Crystal, Space group, Case, Theory, Result, expt.
orthorhombic divanadium pentoxide, Fdd2, -, r2SCAN+rVV10, D_calc 2.70 g/cm^3; energy above the lowest-energy combination of other phases 83 meV per atom; atomization energy per atom 5.87 eV per atom, "V2O5 (Pmmn): cohesive energy = 5.6292 eV per atom (0 K); V2O5 (orthorhombic, Pmmn): density = 3.35 g/cm³"
monoclinic MgCd₂IrO₆, P2₁/c, -, hybrid DFT (HSE06), largest atomic magnetic moment 1.21 μ_B; μ_0M_s 0.00 T; E(lowest non-FM order) − E(FM) -48 meV per magnetic atom, -
rhombohedral Ni₃Pd₂, R-3m, -, DFT (r2SCAN), D_calc 10.23 g/cm^3; atomization energy per atom 4.37 eV per atom; density of states at the Fermi level 0.703 per eV per atom, -
BiCu3O4, P21/c, -, r2SCAN+rVV10, average volume per atom 13 Å³/atom, -
monoclinic Mn₂IrPtAlSi(10-1) surface, P2₁/m, -, DFT (r2SCAN), specific surface energy 1.6 J m-2, -
triclinic Cu₂RhTiO₆, P1, -, DFT (r2SCAN), D_calc 5.99 g/cm^3; energy above the lowest-energy combination of other phases 95 meV per atom; atomization energy per atom 4.99 eV per atom, -
triclinic Au₆AlSi, P-1, -, DFT (r2SCAN), D_calc 14.42 g/cm^3; energy above the lowest-energy combination of other phases 51 meV per atom; atomization energy per atom 3.69 eV per atom; density of states at the Fermi level 0.26 per eV per atom, -
monoclinic AgCo(SeO₃)₂, P2₁/c, -, hybrid DFT (HSE06), ΔEf -0.8 eV per atom, -
monoclinic diarsenic tritelluride, P2₁/m, no spin, r2SCAN+rVV10, average volume per atom 28 Å³/atom, As2Te3 (C2/m): volume = 28.25 Å³/atom (diffraction)
orthorhombic GeIrO₄, Cmmm, -, DFT (r2SCAN), magnetization M 0.0 μB/atom, -
CuC, Cmcm, -, r2SCAN+rVV10, D_calc 5.95 g/cm^3; energy above the lowest-energy combination of other phases 757 meV per atom; atomization energy per atom 5.16 eV per atom; density of states at the Fermi level 0.34 per eV per atom, "CuC (face-centered tetragonal, CaC2-like): density = 4.62 g/cm³ (pycnometry)"
monoclinic CaMn₃Ge, Cm, -, DFT (r2SCAN), ΔEf -0.2 eV per atom, -
cubic MgTi₂Te₄(111) surface, Fd-3m, -, r2SCAN+rVV10, E_vac − E_VBM 5.0 eV, -
triclinic Sb₂SiTe₅, P1, -, r2SCAN+rVV10, average volume per atom 32 Å³/atom, -
monoclinic TiWN₃, Cm, -, DFT (r2SCAN), average volume per atom 10 Å³/atom, -
SrAuSF, Cmme, -, DFT (r2SCAN), shear modulus 26 GPa; elastic modulus (E) 68 GPa, -
Na2SnTeO6, P21/c, -, DFT (r2SCAN), D_calc 5.65 g/cm^3; energy above the lowest-energy combination of other phases 43 meV per atom; atomization energy per atom 4.11 eV per atom, -
monoclinic Tl₂MgSnTe₄, C2/c, -, r2SCAN+rVV10, ΔEf -0.4 eV per atom, -
lithiated spinel LiVO₂, -, -, DFT (r2SCAN), D_calc 4.29 g/cm^3; atomization energy per atom 5.53 eV per atom, "density = 4.23 g/cm³ (high-pressure form, cubic, single crystal)"
cubic TaVMn₄, F-43m, -, DFT (r2SCAN), largest atomic magnetic moment 2.48 μ_B; μ_0M_s 0.00 T; magnitude of the spin polarization at the Fermi level 0.00 %, -
monoclinic CoTa₂S₆, P2₁/m, -, r2SCAN+rVV10, average volume per atom 19 Å³/atom, -
tetragonal NaCuTe, P4/nmm, -, r2SCAN+rVV10, ΔEf -0.6 eV per atom, -
monoclinic LaLuV₂O₆, P2₁, -, r2SCAN+U, energy of the lowest non-altermagnetic order relative to the lowest altermagnetic order -2.2 meV per magnetic atom, -
rhombohedral MnSb₂Se₅, R-3m, -, r2SCAN+rVV10, ΔEf -0.4 eV per atom, -
Sr2CrOsO6, R-3, -, DFT (r2SCAN), magnetization M 0.0 μB/atom, "saturation moment per atom = 0.022 μB (polycrystal, 4.5 K, vibrating-sample magnetometry up to 35 T)"
triclinic C₈HS, P1, no spin, r2SCAN+rVV10, D_calc 1.99 g/cm^3; atomization energy per atom 6.71 eV per atom, -
triclinic NiRuTe₄, P-1, -, DFT (r2SCAN), D_calc 7.48 g/cm^3; atomization energy per atom 3.56 eV per atom; density of states at the Fermi level 0.351 per eV per atom, -
triclinic GaCrGeS₅, P1, -, r2SCAN+rVV10, ΔEf -0.7 eV per atom, -
MnGa4, Im-3m, (110) surface, DFT (r2SCAN), E_vac − EF 3.9 eV, -
triclinic Pd₂SnS₁₂, P-1, -, r2SCAN+rVV10, D_calc 3.42 g/cm^3; energy above the lowest-energy combination of other phases 45 meV per atom; atomization energy per atom 3.48 eV per atom, -
AgCdTeI, P3m1, -, G0W0 with spin-orbit coupling, theoretical electronic band gap 1.9 eV, -
monoclinic Sr₂Co₂ScN₃, P2/m, -, DFT (r2SCAN), ΔEf -0.9 eV per atom, -